| Formula | Space group | System | Theory | Mean atomic volume [Å³/atom] | lab value |
|---|---|---|---|---|---|
| rock-salt TaC | Fm-3m | - | DFT-r2SCAN | 11.1 | volume 11.04 Å³/atom (diffraction) |
| PbGe8C | R3m | - | MACE-MPA-0 (machine-learned potential) | 22.8 | - |
| TaV2C2 | R-3m, #166 | (11-20) biaxial strain, ε = -0.8% | DFT-r2SCAN | 11.0 | - |
| CsCuF6 | R-3, #148 | (10-10) biaxial strain, ε = +1% | DFT-HSE06 | 18.2 | - |
| ScIn2AlGaN5 | Cm, #8 | - | Hartree-Fock | 13.4 | - |
| PdAu | Pm-3m, #221 | - | BEEF-vdW | 17.3 | - |
| GeBr4 | I-42m, #121 | at 3 gigapascals | rVV10 | 28.1 | GeBr4 (P21/c) at ambient pressure: volume 34.68 Å³/atom (93 K, diffraction) |
| C3H5N3O8 | Cmc21, #36 | at 2 gigapascals | rVV10 | 9.2 | C3H5N3O8 (Cmc21) at ambient pressure: volume 10.48 Å³/atom (293 K, diffraction) |
| Cs2SnCl2At2 | I4/mmm, #139 | - | DFT-PBEsol | 42.2 | - |
| ZrTi3O8 | Pm, #6 | - | rigid-ion Morse (force field) | 12.0 | - |
| Mg3ZnO4 | R-3m, #166 | - | DFT-PBEsol | 9.4 | - |
| ZnCu2GeSe4 | I-4 | - | DFT-r2SCAN | 21.8 | ZnCu2GeSe4 (I-42m): volume 21.73 Å³/atom (diffraction) |
| Sn3Se2Te | Cmc21, #36 | - | rev-vdW-DF2 | 34.4 | - |
| cubic perovskite SnTiO3 | - | input space group Pmmm, No. 47 | AM05 | 12.0 | - |
| Ba3Cd4Ge2 | C2/m, #12 | - | DFT-r2SCAN | 31.5 | - |
| AlSH | P-6m2 | - | TM | 10.8 | - |